monoclinic Y<sub>3</sub>Sc<sub>5</sub>N<sub>8</sub> (Cm), neutral missing N atom (site 5 of 8), pure-element reservoirs, 32-atom supercell; HSE06 hybrid DFT (remark: doubtful: it includes the strain energy of another functional's geometry); defect formation energy: 3.63 eV
beta-B<sub>3</sub>Si, Tl substituting for Si (site 1 of 2), substitution level 1/16; DFT-LDA (remark: doubtful: the moment doesn't fit the electron count, so bands are partly filled on this k-mesh); total magnetic moment per cell: 0.872 Bohr magnetons; largest local magnetic moment (spin contribution): 0.197 Bohr magnetons
orthorhombic Sc<sub>5</sub>ZrRu<sub>6</sub> (Immm), (001) facet, t<sub>film</sub> = 13.5 Å; GGA-PBEsol; computed VBM–CBM gap: 0.00 eV
inverse Heusler Mn<sub>2</sub>CoSb, (110) facet, t<sub>film</sub> = 8.3 Å; r2SCAN meta-GGA; D(E) averaged from about 0.2 eV below to about 0.2 eV above E<sub>F</sub>: 0.469 states/eV per atom; spin polarisation near the Fermi level: -12.25 %; largest local magnetic moment (spin contribution): 3.865 Bohr magnetons
wurtzite AlAs; r2SCAN meta-GGA (remark: doubtful); electron band mass: 0.31 m0 [experimental value: AlAs (F-43m): electron mass = 0.71 m_e (density-of-states, X minimum)]
tetragonal La<sub>2</sub>Pt<sub>2</sub>In (P4/mbm); SCAN (remark: doubtful: it includes the strain energy of another functional's geometry); formation energy per atom: -1.25 eV atom⁻¹
rhombohedral Cu<sub>2</sub>CoTi<sub>3</sub>S<sub>8</sub> (R-3m), P substituting for S (next to 1 Cu and 3 Ti), substitution level 1/16; optPBE-vdW; D(E) averaged from about 0.4 eV below to about 0.4 eV above E<sub>F</sub>: 0.453 states/eV per atom; spin polarisation near the Fermi level: 5.65 %; total magnetic moment per cell: 0.440 Bohr magnetons; largest local magnetic moment (spin contribution): 0.175 Bohr magnetons
rhombohedral Ag<sub>3</sub>VS<sub>3</sub>Se (R3m), Mg substituting for Ag, substitution level 1/12; PBEsol+DMFT; long-time d-shell moment in the paramagnet (maximum over sites): 1.161 Bohr magnetons; largest instantaneous d-shell magnetic moment: 1.952 Bohr magnetons
IrSF, Pb substituting for Ir in a sheet, substitution level 1/12; HSE06 hybrid DFT (remark: doubtful); electron affinity: 5.60 eV
Zr6InC (R-3), (11-20) surface, 8.5 Å film; r2SCAN meta-GGA; surface energy: 1.75 J m-2
CuSO3 (C2/m); SCAN+rVV10; largest local magnetic moment (spin contribution): 0.620 Bohr magnetons
LiVSi2O6 (C2/c), (001) surface, 9.9 Å film; HSE06 hybrid DFT; surface energy: 1.31 J m-2
orthorhombic MnFe<sub>6</sub>Al<sub>5</sub> (Cmmm), (010) facet, t<sub>film</sub> = 12.0 Å; SevenNet-l3i5 (machine-learned potential); surface energy: 1.50 J m-2
hexagonal NaBeP (P-6m2), (11-20) facet, t<sub>film</sub> = 14.6 Å; DFT-LDA; E<sub>vac</sub> − E<sub>VBM</sub>: 4.14 eV
monoclinic Sr<sub>2</sub>GeO<sub>4</sub> (P2<sub>1</sub>/m), (100) facet, t<sub>film</sub> = 10.8 Å; HSE06 hybrid DFT; E<sub>vac</sub> − E<sub>VBM</sub>: 6.68 eV
Cd4HfSnO8 (P2/m), neutral Cd interstitial, 28-atom cell; r2SCAN meta-GGA; largest displacement magnitude among host-lattice atoms: 0.322 Å
BaPdAs, (11-20) film, about 9 Å thick; HSE06 hybrid DFT; WF: 3.27 eV
orthorhombic YScCu<sub>2</sub>O<sub>2</sub>TeSe (Imm2); GGA-PBEsol; average volume per atom: 16.2 A^3/atom
orthorhombic Sr<sub>2</sub>Mn<sub>4</sub>Si<sub>3</sub>Ge (Amm2); GGA-PBEsol; formation energy per atom: -0.34 eV atom⁻¹
tetragonal NiZrGeAs (P4/nmm), (100) facet, t<sub>film</sub> = 7.4 Å; GGA-PBEsol; WF: 4.45 eV
monoclinic LuTaO<sub>4</sub> (P2/c), Rh substituting for Lu, substitution level 1/4; r2SCAN meta-GGA; ΔE<sub>sub</sub>: 8.65 eV
triclinic La<sub>6</sub>CN<sub>2</sub> (P-1), (110) facet, t<sub>film</sub> = 9.3 Å; HSE06 hybrid DFT; computed VBM–CBM gap: 0.00 eV
monoclinic Sc<sub>4</sub>CN (C2/m); r²SCAN+D3(BJ); formation energy per atom: -1.09 eV atom⁻¹
tetragonal TaN (I4<sub>1</sub>md); r²SCAN+SOC; average volume per atom: 10.8 A^3/atom [experimental value: TaN (P6/mmm): volume = 11.28 Å³/atom (diffraction)]
tetragonal ordered Cd<sub>0.5</sub>Zn<sub>0.5</sub>Se (I-42d), S substituting for Se, substitution level 1/16; r2SCAN meta-GGA; cell length a: 5.909 Å; length of lattice vector c: 11.62 Å; mean distance between the dopant and its 4 nearest neighbours: 2.463 Å; volumetric strain based on volume per atom: -0.854 %
Pt3GaO8 (R-3m), Si substituting for Ga, 1 in 4; PET-OMat-S (machine-learned potential) (remark: doubtful: it includes the strain energy of another functional's geometry); ΔE<sub>sub</sub>: -3.21 eV
tetragonal Pt<sub>3</sub>CuAl<sub>2</sub> (P4/mmm), (110) facet, t<sub>film</sub> = 6.0 Å; GGA-PBEsol (remark: doubtful); D(E) averaged from about 0.2 eV below to about 0.2 eV above E<sub>F</sub>: 0.479 states/eV per atom
tetragonal In<sub>4</sub>GaAs<sub>4</sub>Sb (I-4m2), (100) facet, t<sub>film</sub> = 8.6 Å; r2SCAN meta-GGA; electron affinity: 3.99 eV
monoclinic Ru<sub>5</sub>CuAl<sub>6</sub> (C2/m), Si substituting for Al (next to 6 Al, 2 Cu and 6 Ru), substitution level 1/12; r²SCAN-L (remark: doubtful: it includes the strain energy of another functional's geometry); ΔE<sub>sub</sub>: -0.07 eV
NdRh2P2 (P4/nmm); r2SCAN meta-GGA; average volume per atom: 16.5 A^3/atom
orthorhombic YNiAl<sub>2</sub> (Cmmm), (100) facet, t<sub>film</sub> = 8.3 Å; r2SCAN meta-GGA; average nearest-neighbor distance: 2.527 Å; slab thickness between the outermost nuclei: 6.556 Å; minimum distance between any two atoms: 2.356 Å
monoclinic MgHg<sub>3</sub>Zn<sub>2</sub>S<sub>6</sub> (Cm), Sb substituting for Zn (site 1 of 2), substitution level 1/6; HSE06 hybrid DFT; computed widest gap in the density of states around E<sub>F</sub>: 1.526 eV; computed gap between the highest occupied and lowest unoccupied levels: 0.000 eV